Simulation summary

Within PBEsol, Y2O3 (P-421c) is found to have a formation energy per atom of -3.45 eV/atom. As measured, Y2O3 (Ia-3) has a formation enthalpy of -1905.3 kJ/mol (298 K).

Ba2CuO3 (Immm, orthorhombic) was studied in PBEsol, where its formation energy per atom equals -2.03 eV/atom.

rhombohedral SbI3 was studied in PET-OMat-S+D3(BJ) (machine-learned potential), where its formation energy per atom equals -0.68 eV/atom. As measured, it has a formation enthalpy of -100 kJ/mol (at 298 K).

Within rVV10, rutile MgF2 (P4_2/mnm, tetragonal) (remark: doubtful: it includes the strain energy of another functional's geometry) is found to have a formation energy per atom of -3.74 eV/atom. When it is measured, the formation enthalpy is -1124 kJ/mol, or -3.883 eV/atom (rutile).

A freestanding sheet of Mo2WTe6 was studied in MACE-MPA-0+D3(BJ) (machine-learned potential), where its formation energy per atom equals -0.08 eV/atom.

In4Te2SeS (Pm, monoclinic) was studied in vdW-DF (remark: doubtful: it includes the strain energy of another functional's geometry), where its formation energy per atom equals -0.42 eV/atom.

W2GeSi3 (Amm2, orthorhombic) was studied in PET-MAD-S 1.6 (machine-learned potential), where its formation energy per atom equals -0.18 eV/atom.

Ga2SeS (R3m, rhombohedral) was studied in PBE+D3(BJ), where its formation energy per atom equals -0.64 eV/atom.

Within LDA, InGaSeTe (R3m, rhombohedral) (remark: doubtful: it includes the strain energy of another functional's geometry) is found to have a formation energy per atom of -0.32 eV/atom.

Cs3OI (P6_3/mmc, hexagonal) was studied in LDA, where its formation energy per atom equals -1.77 eV/atom.

MoSeTe (P6_3mc, hexagonal) was studied in LDA (remark: doubtful: it includes the strain energy of another functional's geometry), where its formation energy per atom equals -0.45 eV/atom.

Within PET-OMat-S (machine-learned potential), SnCSi6 (R3m, rhombohedral) is found to have a formation energy per atom of 0.26 eV/atom.

TlGaTe2 (I4/mcm, tetragonal) was studied in PBEsol, where its formation energy per atom equals -0.33 eV/atom.

Mg2Ag4SiGeTe8 (C2, monoclinic) was studied in PBEsol, where its formation energy per atom equals -0.22 eV/atom.

Within PET-OMAD-S (machine-learned potential), Sn2S3Te (Ima2) is found to have a formation energy per atom of -0.32 eV/atom.

Pb6SeS2Te3 (Cm, monoclinic) was studied in r2SCAN, where its formation energy per atom equals -0.57 eV/atom.